{"compound": "Sn2BiNbO6", "space_group": "Amm2", "method": "DFT (PBEsol)", "formation enthalpy [eV per atom]": -1.67}
{"compound": "Sc2InGaO6", "space_group": "R3", "system": "+1.5% shear, axes [0001] and [11-20]", "method": "DFT-LDA", "remark": "doubtful", "direction-averaged hole mass mh (harmonic mean) [m_e]": 1.874}
{"compound": "IrCoNi2Si4", "space_group": "Pm", "system": "-1.5% isotropic strain within the (001) plane", "method": "GFN1-xTB (tight binding)", "remark": "doubtful: it relaxed to a cell whose proportions differ from the given one's by over 8%", "energy relative to the unstrained structure [meV atom⁻¹]": 3.702, "mean in-plane normal stress in the tension-positive convention [GPa]": -2.925}
{"compound": "wurtzite GaN", "space_group": "P63mc", "system": "-1.5% biaxial strain in the (11-20) plane", "method": "Tersoff (force field)", "remark": "without LO-TO splitting", "highest optical phonon frequency at Γ [cm-1]": 811, "experiment": "unstrained GaN (P63mc): highest zone-centre phonon = 692 cm⁻¹ (300 K, inelastic x-ray scattering)"}